DFT results

HSEsol run on CsErS2 (R-3m) finished: static dielectric constant κ = 11.5
r2SCAN+rVV10 run on Ag2WSe4 (I-42m) finished: bulk modulus K = 24 GPa
r2SCAN meta-GGA run on Ni6Zn2C (Fm-3m) finished: ratio of the two largest principal plasma energies (smaller/larger) = 1, solar absorption efficiency of a flat surface = 38 %, daylight transmittance at a film thickness of 10 nm = 32 %, −Re(ε)/Im(ε) at a wavelength of 633 nm = 0.42, reflectance at 633 nm = 57 %, polarization-dependent reflectance difference (633 nm) = 0 points
r2SCANh run on wurtzite-stannite copper zinc germanium sulfide finished: calculated minimum direct energy gap = 1.67 eV, calculated energy gap including spin-orbit interaction = 1.66 eV, density = 4.40 g/cm^3, ΔE vs. competing phases = 5 meV per atom; vs experiment: smallest direct gap 2.38 eV (300 K, electrolyte electroreflectance), band gap 2.07 eV (wurtz-stannite, indirect, E parallel to a, extrapolated to 0 K, polarised optical absorption), density 4.35 g/cm³ (orthorhombic)